{"compound": "As1 Mn1 Ni1 O5", "space_group": "C2/c", "method": "r2SCAN+U", "calculated least direct gap [eV]": 1.05}
{"compound": "6H-BaFeO3", "method": "r2SCAN+U", "formation energy [eV per atom]": -2.19}
{"compound": "Na2 S3 Ti1", "space_group": "C2/m", "method": "DD-r2SCANH", "calculated band gap [eV]": 2.19}
{"compound": "Co1 F6 Na3", "space_group": "P-1", "method": "r2SCAN+U", "formation energy [eV per atom]": -2.69}
{"compound": "Mn1 Os1 Zr2", "space_group": "Fm-3m", "method": "DFT (r2SCAN)", "largest atomic moment [μB]": 3.54, "magnetisation [T]": 0.42, "size of the spin polarisation at Fermi level [%]": 31, "lead of parallel spins over the best other order [meV per magnetic atom]": 66}
{"compound": "Cu1 P3 Si2", "space_group": "Imm2", "method": "DFT (PBE)", "formation energy [eV per atom]": -0.23}
{"compound": "LiCo2CrO4", "space_group": "P2/c", "method": "r2SCAN+U", "calculated band gap [eV]": 2.52}
{"compound": "Mo2CoB2", "space_group": "Immm", "method": "DFT (r2SCAN)", "shear modulus [GPa]": 211, "Young's modulus [GPa]": 521}
{"compound": "kalsilite (KAlSiO4)", "space_group": "P63", "method": "DFT (r2SCAN)", "electronic permittivity by r2SCAN": 2.34}
{"compound": "Co4 Lu1 Mn1", "space_group": "Cmmm", "system": "double counting: fixed, kelvin: 1200", "method": "PBEsol+DMFT at 1200 K with a fixed double counting, paramagnetic", "paramagnet's gap by DMFT [eV]": 0.0, "paramagnet's largest lasting local moment along one axis by DMFT [μB]": 3.1, "largest instantaneous local moment along one axis by DMFT [μB]": 3.33}
{"compound": "O5 Si1 Sr1 Ti1", "space_group": "C2/c", "method": "DFT (r2SCAN)", "energy above competing phases [meV/atom]": 4}
{"compound": "Bi1 Se5 Th1 Y3", "space_group": "Cmmm", "method": "r2SCAN+rVV10", "magnetic moment [μB per atom]": 0.00}
{"compound": "Cr2SiO6", "space_group": "P42/mnm", "method": "DFT (r2SCAN)", "formation energy [eV per atom]": -2.38}
{"compound": "defect chalcopyrite CdGa2Te4", "method": "an optimally tuned hybrid (PBE-based)", "tuned share of exact exchange at short range [%]": 30.2, "spread of the Wannier function that it's tuned on [Å²]": 3.43}
{"compound": "Cs1 Pb4 Pd3 Tl1", "space_group": "P3m1", "method": "DFT (r2SCAN)", "formation energy [eV per atom]": -0.24}
{"compound": "Cu1 F4 Mn1", "space_group": "Cc", "method": "DFT (r2SCAN)", "formation energy [eV per atom]": -2.37}
{"compound": "Sr3Hf2O7", "space_group": "Cmc21", "method": "hybrid DFT (HSE06)", "volume [Å³ per atom]": 14.6}
{"compound": "B1 Be1 Li1 O3", "space_group": "P-6", "method": "DFT (r2SCAN)", "volume [Å³ per atom]": 8.0, "measured": "B1 Be1 Li1 O3 (P-1): volume = 8.54 Å³/atom (293 K, diffraction)"}
{"compound": "Po1 Th2", "space_group": "P4/nmm", "method": "r2SCAN+rVV10", "volume [Å³ per atom]": 32.1}
{"compound": "Na2 O3 Sn1", "space_group": "C2/c", "method": "r2SCAN+rVV10", "magnetic moment [μB per atom]": 0.00}
{"compound": "Co1 O4 Sr2", "space_group": "C2/m", "method": "r2SCAN+U", "density [g/cm³]": 4.75}
{"compound": "Mn3 Na2 S4", "space_group": "I-42m", "method": "DFT (r2SCAN)", "volume [Å³ per atom]": 23.6}
{"compound": "BeMnF4", "space_group": "Cmm2", "method": "r2SCAN+U+rVV10", "largest atomic moment [μB]": 4.21, "magnetisation [T]": 0.00, "lead of parallel spins over the best other order [meV per magnetic atom]": -1}
{"compound": "Nb4 O15 Rb5 V1", "space_group": "Pm", "method": "r2SCAN+rVV10", "bulk modulus [GPa]": 57}